DFT results

Zr3RhO [Cmcm]
functional: Boltzmann equation in r²SCAN
remark: without scattering by electrons; metallic, and in good metals electrons carry most of the heat; the lattice part leaves out scattering by electrons, so may be too high
ratio of maximum to minimum directional lattice thermal conductivity at room temperature from the Boltzmann transport equation with the r2SCAN functional: 1.48
lattice thermal conductivity along the least conductive direction at room temperature (r2SCAN): 3.37 W m⁻¹ K⁻¹
isotropic average of the lattice thermal conductivity tensor at room temperature (Boltzmann transport, r2SCAN meta-GGA): 4.32 W m⁻¹ K⁻¹

Al8As7P [F-43m]
functional: Boltzmann equation in r²SCAN+rVV10
ratio of maximum to minimum directional lattice thermal conductivity at room temperature from the Boltzmann transport equation with the r2SCAN functional: 1.00
lowest principal lattice thermal conductivity at room temperature from the phonon Boltzmann equation with r2SCAN force constants: 64.57 W m⁻¹ K⁻¹
mean relative phonon linewidth at room temperature (BTE, r2SCAN): 0.29 %
average lattice thermal conductivity at room temperature (r2SCAN+rVV10): 64.6 W m⁻¹ K⁻¹

Ti4Al2CO [P-3m1]
functional: Boltzmann equation in r²SCAN
remark: without scattering by electrons; metallic, and in good metals electrons carry most of the heat; the lattice part leaves out scattering by electrons, so may be too high
ratio of maximum to minimum directional lattice thermal conductivity at room temperature from the Boltzmann transport equation with the r2SCAN functional: 2.31
lowest principal lattice thermal conductivity at room temperature from the phonon Boltzmann equation with r2SCAN force constants: 12.29 W m⁻¹ K⁻¹
isotropic average of the lattice thermal conductivity tensor at room temperature (Boltzmann transport, r2SCAN meta-GGA): 23.04 W m⁻¹ K⁻¹
isotropically averaged lattice contribution to the thermal conductivity for a crystallite size of 20 nm at room temperature (DFT, r2SCAN): 8.57 W m⁻¹ K⁻¹

Mn7(PO4)6 [P-1]
functional: Boltzmann equation in r²SCAN
remark: without scattering by spins
ratio of maximum to minimum directional lattice thermal conductivity at room temperature from the Boltzmann transport equation with the r2SCAN functional: 1.95
lattice thermal conductivity along the least conductive direction at room temperature (r2SCAN): 0.83 W m⁻¹ K⁻¹
isotropic average of the lattice thermal conductivity tensor at room temperature (Boltzmann transport, r2SCAN meta-GGA): 1.25 W m⁻¹ K⁻¹

Cd2ZnSe3 [Imm2]
functional: Boltzmann equation in r²SCAN+rVV10
ratio of maximum to minimum directional lattice thermal conductivity at room temperature from the Boltzmann transport equation with the r2SCAN functional: 1.17
lowest principal lattice thermal conductivity at room temperature from the phonon Boltzmann equation with r2SCAN force constants: 4.71 W m⁻¹ K⁻¹
mean relative phonon linewidth at room temperature (dispersion-corrected r2SCAN): 2.3 %
isotropic average of the lattice thermal conductivity tensor at room temperature (Boltzmann transport, r2SCAN meta-GGA): 5.08 W m⁻¹ K⁻¹
experiment: Cd2ZnSe3 (alloy, P63mc): thermal conductivity 2.449 W/(m K) (295 K, photopyroelectric diffusivity and effusivity)

Sc4In2O [I4/mmm]
functional: Boltzmann equation in r²SCAN
remark: without scattering by electrons; metallic, and in good metals electrons carry most of the heat; the lattice part leaves out scattering by electrons, so may be too high
ratio of maximum to minimum directional lattice thermal conductivity at room temperature from the Boltzmann transport equation with the r2SCAN functional: 4.28
lattice thermal conductivity along the least conductive direction at room temperature (r2SCAN): 1.97 W m⁻¹ K⁻¹
isotropic average of the lattice thermal conductivity tensor at room temperature (Boltzmann transport, r2SCAN meta-GGA): 6.28 W m⁻¹ K⁻¹

BaMn2Bi2 [P-3m1]
functional: Boltzmann equation in r²SCAN
remark: without scattering by spins
ratio of maximum to minimum directional lattice thermal conductivity at room temperature from the Boltzmann transport equation with the r2SCAN functional: 1.17
lowest principal lattice thermal conductivity at room temperature from the phonon Boltzmann equation with r2SCAN force constants: 4.18 W m⁻¹ K⁻¹
average κL (r2SCAN, 300 K): 4.65 W m⁻¹ K⁻¹

Pr2C2Te [C2/c]
functional: Boltzmann equation in r²SCAN
remark: without scattering by electrons; metallic, and in good metals electrons carry most of the heat; the lattice part leaves out scattering by electrons, so may be too high
ratio of maximum to minimum directional lattice thermal conductivity at room temperature from the Boltzmann transport equation with the r2SCAN functional: 1.72
lowest principal lattice thermal conductivity at room temperature from the phonon Boltzmann equation with r2SCAN force constants: 2.02 W m⁻¹ K⁻¹
isotropic average of the lattice thermal conductivity tensor at room temperature (Boltzmann transport, r2SCAN meta-GGA): 2.60 W m⁻¹ K⁻¹

Cu2MnGeS4 [Pmn21]
functional: Boltzmann equation in r²SCAN
remark: without scattering by spins
ratio of maximum to minimum directional lattice thermal conductivity at room temperature from the Boltzmann transport equation with the r2SCAN functional: 1.19
lowest principal lattice thermal conductivity at room temperature from the phonon Boltzmann equation with r2SCAN force constants: 5.13 W m⁻¹ K⁻¹
average κL (r2SCAN, 300 K): 5.7 W m⁻¹ K⁻¹

Cu6ZnFe2Ge3S12 [I-4]
functional: Boltzmann equation in r²SCAN
remark: without scattering by spins
ratio of maximum to minimum directional lattice thermal conductivity at room temperature from the Boltzmann transport equation with the r2SCAN functional: 1.05
lowest principal lattice thermal conductivity at room temperature from the phonon Boltzmann equation with r2SCAN force constants: 6.90 W m⁻¹ K⁻¹
average κL (r2SCAN, 300 K): 7.13 W m⁻¹ K⁻¹

Zn3SeS2 [Cc]
functional: Boltzmann equation in r²SCAN
ratio of maximum to minimum directional lattice thermal conductivity at room temperature from the Boltzmann transport equation with the r2SCAN functional: 1.17
lowest principal lattice thermal conductivity at room temperature from the phonon Boltzmann equation with r2SCAN force constants: 16.52 W m⁻¹ K⁻¹
mean relative phonon linewidth at room temperature (BTE, r2SCAN): 1.50 %
isotropic average of the lattice thermal conductivity tensor at room temperature (Boltzmann transport, r2SCAN meta-GGA): 17.89 W m⁻¹ K⁻¹
isotropically averaged lattice contribution to the thermal conductivity for a crystallite size of 20 nm at room temperature (DFT, r2SCAN): 2.9 W m⁻¹ K⁻¹

SrLaZnRuO6 [Pc]
functional: Boltzmann equation in r²SCAN
remark: without scattering by spins
ratio of maximum to minimum directional lattice thermal conductivity at room temperature from the Boltzmann transport equation with the r2SCAN functional: 1.29
lowest principal lattice thermal conductivity at room temperature from the phonon Boltzmann equation with r2SCAN force constants: 2.63 W m⁻¹ K⁻¹
average κL (r2SCAN, 300 K): 3.02 W m⁻¹ K⁻¹

In2SnSe [I-42d]
functional: Boltzmann equation in r²SCAN+rVV10
remark: without scattering by electrons
ratio of maximum to minimum directional lattice thermal conductivity at room temperature from the Boltzmann transport equation with the r2SCAN functional: 1.10
lowest principal lattice thermal conductivity at room temperature from the phonon Boltzmann equation with r2SCAN force constants: 3.69 W m⁻¹ K⁻¹
average lattice thermal conductivity at room temperature (r2SCAN+rVV10): 3.9 W m⁻¹ K⁻¹

YMoN2 [Pnma]
functional: Boltzmann equation in r²SCAN
remark: without scattering by electrons; metallic, and in good metals electrons carry most of the heat; the lattice part leaves out scattering by electrons, so may be too high
ratio of maximum to minimum directional lattice thermal conductivity at room temperature from the Boltzmann transport equation with the r2SCAN functional: 1.77
lowest principal lattice thermal conductivity at room temperature from the phonon Boltzmann equation with r2SCAN force constants: 18.65 W m⁻¹ K⁻¹
average κL (r2SCAN, 300 K): 24.28 W m⁻¹ K⁻¹

Y5GaTe5 [C2/m]
functional: Boltzmann equation in r²SCAN
remark: without scattering by electrons; metallic, and in good metals electrons carry most of the heat; the lattice part leaves out scattering by electrons, so may be too high
ratio of maximum to minimum directional lattice thermal conductivity at room temperature from the Boltzmann transport equation with the r2SCAN functional: 1.97
lowest principal lattice thermal conductivity at room temperature from the phonon Boltzmann equation with r2SCAN force constants: 3.91 W m⁻¹ K⁻¹
average κL (r2SCAN, 300 K): 5.3 W m⁻¹ K⁻¹

Tm2SnTe [I41/amd]
functional: Boltzmann equation in r²SCAN+rVV10
remark: without scattering by electrons; metallic, and in good metals electrons carry most of the heat; the lattice part leaves out scattering by electrons, so may be too high
ratio of maximum to minimum directional lattice thermal conductivity at room temperature from the Boltzmann transport equation with the r2SCAN functional: 1.58
lowest principal lattice thermal conductivity at room temperature from the phonon Boltzmann equation with r2SCAN force constants: 11.24 W m⁻¹ K⁻¹
average lattice thermal conductivity at room temperature (r2SCAN+rVV10): 15.6 W m⁻¹ K⁻¹

InAsTe3 [P21/m]
functional: Boltzmann equation in r²SCAN+rVV10
remark: without scattering by electrons
ratio of maximum to minimum directional lattice thermal conductivity at room temperature from the Boltzmann transport equation with the r2SCAN functional: 3.37
lowest principal lattice thermal conductivity at room temperature from the phonon Boltzmann equation with r2SCAN force constants: 0.47 W m⁻¹ K⁻¹
average lattice thermal conductivity at room temperature (r2SCAN+rVV10): 1.1 W m⁻¹ K⁻¹

InGa3As4 [P-43m]
functional: Boltzmann equation in r²SCAN+rVV10
ratio of maximum to minimum directional lattice thermal conductivity at room temperature from the Boltzmann transport equation with the r2SCAN functional: 1.00
lowest principal lattice thermal conductivity at room temperature from the phonon Boltzmann equation with r2SCAN force constants: 24.37 W m⁻¹ K⁻¹
mean relative phonon linewidth at room temperature (dispersion-corrected r2SCAN): 0.7 %
isotropic average of the lattice thermal conductivity tensor at room temperature (Boltzmann transport, r2SCAN meta-GGA): 24.37 W m⁻¹ K⁻¹

Hg2CdTe3 [Cc]
functional: Boltzmann equation in r²SCAN+rVV10
remark: without scattering by electrons
ratio of maximum to minimum directional lattice thermal conductivity at room temperature from the Boltzmann transport equation with the r2SCAN functional: 1.20
lowest principal lattice thermal conductivity at room temperature from the phonon Boltzmann equation with r2SCAN force constants: 0.47 W m⁻¹ K⁻¹
average lattice thermal conductivity at room temperature (r2SCAN+rVV10): 0.50 W m⁻¹ K⁻¹

Bi3TeSe2 [P-3m1]
functional: Boltzmann equation in r²SCAN+rVV10
remark: without scattering by electrons; metallic, and in good metals electrons carry most of the heat; the lattice part leaves out scattering by electrons, so may be too high
ratio of maximum to minimum directional lattice thermal conductivity at room temperature from the Boltzmann transport equation with the r2SCAN functional: 4.82
lattice thermal conductivity along the least conductive direction at room temperature (dispersion-corrected r2SCAN): 0.381 W m⁻¹ K⁻¹
isotropic average of the lattice thermal conductivity tensor at room temperature (Boltzmann transport, r2SCAN meta-GGA): 1.35 W m⁻¹ K⁻¹

NiGeF6 [R-3]
functional: Boltzmann equation in r²SCAN
remark: without scattering by spins
ratio of maximum to minimum directional lattice thermal conductivity at room temperature from the Boltzmann transport equation with the r2SCAN functional: 1.37
lowest principal lattice thermal conductivity at room temperature from the phonon Boltzmann equation with r2SCAN force constants: 8.17 W m⁻¹ K⁻¹
average κL (r2SCAN, 300 K): 9.17 W m⁻¹ K⁻¹

TlCrSnS4 [Pm]
functional: Boltzmann equation in r²SCAN+rVV10
remark: without scattering by spins
ratio of maximum to minimum directional lattice thermal conductivity at room temperature from the Boltzmann transport equation with the r2SCAN functional: 6.28
lowest principal lattice thermal conductivity at room temperature from the phonon Boltzmann equation with r2SCAN force constants: 0.82 W m⁻¹ K⁻¹
average lattice thermal conductivity at room temperature (r2SCAN+rVV10): 2.82 W m⁻¹ K⁻¹

Mg2HgSe3 [Cc]
functional: Boltzmann equation in r²SCAN+rVV10
ratio of maximum to minimum directional lattice thermal conductivity at room temperature from the Boltzmann transport equation with the r2SCAN functional: 1.30
lowest principal lattice thermal conductivity at room temperature from the phonon Boltzmann equation with r2SCAN force constants: 0.99 W m⁻¹ K⁻¹
mean relative phonon linewidth at room temperature (BTE, r2SCAN): 3.04 %
isotropic average of the lattice thermal conductivity tensor at room temperature (Boltzmann transport, r2SCAN meta-GGA): 1.13 W m⁻¹ K⁻¹

HgZnGe2As4 [I-4]
functional: Boltzmann equation in r²SCAN+rVV10
remark: without scattering by electrons
ratio of maximum to minimum directional lattice thermal conductivity at room temperature from the Boltzmann transport equation with the r2SCAN functional: 1.13
lowest principal lattice thermal conductivity at room temperature from the phonon Boltzmann equation with r2SCAN force constants: 4.31 W m⁻¹ K⁻¹
average lattice thermal conductivity at room temperature (r2SCAN+rVV10): 4.68 W m⁻¹ K⁻¹

Y6IrO12 [R-3]
functional: Boltzmann equation in r²SCAN
remark: without scattering by spins
ratio of maximum to minimum directional lattice thermal conductivity at room temperature from the Boltzmann transport equation with the r2SCAN functional: 1.25
lowest principal lattice thermal conductivity at room temperature from the phonon Boltzmann equation with r2SCAN force constants: 5.01 W m⁻¹ K⁻¹
isotropic average of the lattice thermal conductivity tensor at room temperature (Boltzmann transport, r2SCAN meta-GGA): 5.42 W m⁻¹ K⁻¹
isotropically averaged lattice contribution to the thermal conductivity for a crystallite size of 50 nm at room temperature (DFT, r2SCAN): 3 W m⁻¹ K⁻¹

Mn3(BO3)2 [Pnnm]
functional: Boltzmann equation in r²SCAN
remark: without scattering by spins
ratio of maximum to minimum directional lattice thermal conductivity at room temperature from the Boltzmann transport equation with the r2SCAN functional: 1.12
lowest principal lattice thermal conductivity at room temperature from the phonon Boltzmann equation with r2SCAN force constants: 3.48 W m⁻¹ K⁻¹
average κL (r2SCAN, 300 K): 3.74 W m⁻¹ K⁻¹

Ca2MnTiO6 [P21/c]
functional: Boltzmann equation in r²SCAN
remark: without scattering by spins
ratio of maximum to minimum directional lattice thermal conductivity at room temperature from the Boltzmann transport equation with the r2SCAN functional: 1.11
lowest principal lattice thermal conductivity at room temperature from the phonon Boltzmann equation with r2SCAN force constants: 6.61 W m⁻¹ K⁻¹
average κL (r2SCAN, 300 K): 6.87 W m⁻¹ K⁻¹

Y2AuTe [Cmcm]
functional: Boltzmann equation in r²SCAN+rVV10
remark: without scattering by electrons; metallic, and in good metals electrons carry most of the heat; the lattice part leaves out scattering by electrons, so may be too high
ratio of maximum to minimum directional lattice thermal conductivity at room temperature from the Boltzmann transport equation with the r2SCAN functional: 3.23
lowest principal lattice thermal conductivity at room temperature from the phonon Boltzmann equation with r2SCAN force constants: 1.91 W m⁻¹ K⁻¹
average lattice thermal conductivity at room temperature (r2SCAN+rVV10): 4.28 W m⁻¹ K⁻¹

TiSn4O10 [P-1]
functional: Boltzmann equation in r²SCAN
ratio of maximum to minimum directional lattice thermal conductivity at room temperature from the Boltzmann transport equation with the r2SCAN functional: 1.33
lattice thermal conductivity along the least conductive direction at room temperature (r2SCAN): 16.6 W m⁻¹ K⁻¹
mean relative phonon linewidth at room temperature (BTE, r2SCAN): 1.23 %
isotropic average of the lattice thermal conductivity tensor at room temperature (Boltzmann transport, r2SCAN meta-GGA): 19.31 W m⁻¹ K⁻¹

ZnBeTe2 [P-4m2]
functional: Boltzmann equation in r²SCAN+rVV10
ratio of maximum to minimum directional lattice thermal conductivity at room temperature from the Boltzmann transport equation with the r2SCAN functional: 1.20
lowest principal lattice thermal conductivity at room temperature from the phonon Boltzmann equation with r2SCAN force constants: 18.86 W m⁻¹ K⁻¹
mean relative phonon linewidth at room temperature (dispersion-corrected r2SCAN): 0.5 %
isotropic average of the lattice thermal conductivity tensor at room temperature (Boltzmann transport, r2SCAN meta-GGA): 21.38 W m⁻¹ K⁻¹

In4Te3Se [P2/c]
functional: Boltzmann equation in r²SCAN+rVV10
remark: without scattering by electrons; metallic, and in good metals electrons carry most of the heat; the lattice part leaves out scattering by electrons, so may be too high
ratio of maximum to minimum directional lattice thermal conductivity at room temperature from the Boltzmann transport equation with the r2SCAN functional: 1.13
lowest principal lattice thermal conductivity at room temperature from the phonon Boltzmann equation with r2SCAN force constants: 1.28 W m⁻¹ K⁻¹
average lattice thermal conductivity at room temperature (r2SCAN+rVV10): 1.3 W m⁻¹ K⁻¹

Cu2GaS3 [Cc]
functional: Boltzmann equation in r²SCAN
remark: without scattering by electrons; metallic, and in good metals electrons carry most of the heat; the lattice part leaves out scattering by electrons, so may be too high
ratio of maximum to minimum directional lattice thermal conductivity at room temperature from the Boltzmann transport equation with the r2SCAN functional: 1.15
lowest principal lattice thermal conductivity at room temperature from the phonon Boltzmann equation with r2SCAN force constants: 16.20 W m⁻¹ K⁻¹
isotropic average of the lattice thermal conductivity tensor at room temperature (Boltzmann transport, r2SCAN meta-GGA): 16.99 W m⁻¹ K⁻¹